Simulation summary

hexagonal BaNi₄PbSi₂ (P6̄m2, No. 187) / SevenNet-0 (machine-learned potential) / lowest zone-center optical phonon frequency (negative if imaginary): 43.34 cm^-1
tetragonal InPS₄ (I4̄, No. 82), under biaxial strain of +1.5% in the (100) plane, other dimensions fixed / DFT (r2SCAN) / calculated band gap: 2.84 eV [expt.: unstrained InPS4 (I-4): band gap = 3.44 eV]
tetragonal ordered PbHf₀.₅Ti₀.₅O₃ (P4mm, No. 99) / hybrid DFT (HSE06) / calculated band gap: 3.76 eV
AuGa2 (P-3m1) / DFT (PBEsol) / single-crystal elastic constant C33: 181.9 GPa / single-crystal elastic constant C44: 45.26 GPa / Poisson's ratio (Voigt–Reuss–Hill average): 0.353 / isotropic aggregate VP: 3.293 km/s / transverse sound velocity vt of the polycrystalline aggregate: 1.569 km/s / Debye temperature from elastic constants: 203.2 K [expt.: AuGa2 (Fm-3m): Debye temperature = 140 K (from 197Au recoil-free fraction, Mössbauer recoil-free fraction)]
trigonal In₃NPAs (P3m1, No. 156) / revPBE (remark: without LO-TO splitting) / highest optical phonon frequency at Γ: 463 cm^-1
cubic Li₂O (Fm3̄m, No. 225), -2% (111) biaxial strain / rigid-ion Morse (force field) / lowest zone-center optical phonon frequency (negative if imaginary): 504.1 cm^-1
rock-salt CsCl (Fm3̄m, No. 225) / rSCAN / calculated band gap: 5.33 eV [expt.: CsCl (Pm-3m): band gap = 8.1 eV]
triclinic ScNi₂O₄ (P1̄, No. 2) / DFT (r2SCAN) / largest single-site spin moment (m_max): 0.600 μB
chalcopyrite AgInS2 (I-42d) / SevenNet-l3i5 (machine-learned potential) / volume: 25.3 A^3/atom [expt.: volume = 24.16 Å³/atom (diffraction)]
Pt7Ag (Fm-3m) / DFT (PBEsol) / volume: 15.1 A^3/atom
RbCuH2O2 (C2), on the lattice of KCuH2O2 / DFT (PBEsol) / calculated smallest valence-to-conduction band gap at the same k-point: 2.517 eV
ZrPtS₂Se₂, atomically thin sheet, +1.6% in-plane biaxial strain / DFT (r2SCAN) (remark: doubtful: the k-points may have missed a band edge, or a crossing of bands) / electron effective mass: 0.42 m_0
ZrPtSe₂Te₂, atomically thin sheet, +3% in-plane biaxial strain / HSE06@PBE (remark: doubtful) / E_vac − E_CBM: 4.43 eV
cubic Fe₃AlB (Pm3̄m, No. 221) / MS2 / calculated band gap: 0.00 eV
tetragonal ordered Cd₀.₅Zn₀.₅O (P4̄m2, No. 115) / DFT (PBE) / volume: 14.6 A^3/atom
NaCl-type GaN / optB88-vdW (remark: without LO-TO splitting) / highest optical phonon frequency at Γ: 218 cm^-1 [expt.: GaN (F-43m): highest zone-centre phonon = 552 cm⁻¹]
BaSrTi2O6 (P4mm), +2.4% uniaxial strain along [100], other dimensions held / DFT (PBE) / elastic strain energy: 5.890 meV per atom / uniaxial stress σ (positive in tension): 5.887 GPa
orthorhombic CoGe (Pnma, No. 62) / DFT (PBEsol) / electronic density of states near the Fermi level (within about 0.2 eV): 0.739 states/eV per atom
2H-WSe₂ (P6₃/mmc, No. 194), pressurized to 0.5 GPa / GW (G0W0@PBE) / calculated band gap: 1.19 eV [expt.: WSe2 (P63/mmc): band gap = 1.2 eV (n-type)]
rutile (TiO₂), under uniaxial strain of +2% in the [001] direction / rSCAN / elastic strain energy: 4.878 meV per atom / uniaxial stress σ (positive in tension): 7.622 GPa
tetragonal ordered Na₀.₅Li₀.₅CuSe (P4mm, No. 99) / DFT-LDA / calculated band gap: 0.38 eV
rhombohedral SrGa₂HfO₆ (R32, No. 155) / SevenNet-0 (machine-learned potential) (remark: without LO-TO splitting) / highest optical phonon frequency at Γ: 713 cm^-1
monoclinic Ni₃PdSi₄ (Pm, No. 6), under uniaxial strain of +2.4% in the [010] direction / DFT (PBEsol) / maximum distance from Si to its first-shell neighbors: 2.781 Å / average lateral strain: -0.963 %
Fe5Pt2Ni3 (P4/mmm), +1% biaxial strain in the (001) plane, other dimensions held / PET-OMat-S (machine-learned potential) / elastic strain energy: 3.320 meV per atom / average in-plane normal stress (+ tensile, − compressive): 3.950 GPa